Calculated properties

With PBEsol, we obtain for As2Ga4PSb [R3m] a formation energy of -0.25 eV/atom. Calculations on CuIrNi2 [I4/mmm] with PBE (remark: doubtful) yield a net magnetic moment of 0.23 μB/atom. With LDA, we obtain for nickel (Ni) [I4/mmm] (remark: doubtful) a spin polarisation near the Fermi level of -41.87 %. With PET-OMat-S (machine-learned potential), we obtain for GeSi11 [C222] a lowest optical phonon at the zone centre (negative if imaginary) of 39.07 cm⁻¹. Calculations on GeSi10Sn [Cm] with PBE0@PBE yield a calculated band gap of 1.48 eV. With PBEsol, we obtain for CoCu2Al [P3m1] (at 10 GPa) a lattice constant a of 2.564 Å, a lattice constant c of 7.864 Å, a density of 7.898 g/cm³, a mean distance to the nearest neighbour of 2.430 Å and a mean distance from the Cu site to its 12 nearest neighbours of 2.526 Å. With LDA, we obtain for ordered Si0.5Ge2.5N4 [Pm] (-1.5% biaxial strain in the (001) plane) a calculated smallest direct gap of 2.850 eV. Calculations on NaCu3Ru2S6 [C2/m] with PBE yield a lattice constant a of 6.371 Å, a lattice constant b of 11.02 Å, a lattice constant c of 7.276 Å, a density of 4.198 g/cm³, a mean distance to the nearest neighbour of 2.236 Å and a β of the conventional cell of 109.6 °. With r2SCAN, we obtain for lisitsynite (BKO6Si2) (+3% uniaxial strain along [001]) a lattice constant a of 4.682 Å, a lattice constant b of 9.912 Å, a lattice constant c of 10.76 Å, a density of 2.689 g/cm³, a mean distance to the nearest neighbour of 1.655 Å and a shortest distance from K to its first shell of neighbours of 2.709 Å. When BKO6Si2 (P212121) is measured, a = 4.704, b = 9.963, c = 10.435 Å (diffraction, on the paper's own axes). With SevenNet-l3i5 (machine-learned potential), we obtain for MgZnTe2 [P3m1] an elastic constant C44 of 12.73 GPa. With PBEsol, we obtain for Al2AsGa3P4 [Cm] (+3% uniaxial strain along [001], other dimensions held) (remark: doubtful) a mean electron effective mass of 0.35 m_e. Calculations on YAlO3 [R-3c] with r2SCAN (remark: doubtful: it includes the strain energy of another functional's geometry) yield an energy relative to the Pm-3m structure of -103.6 meV/atom.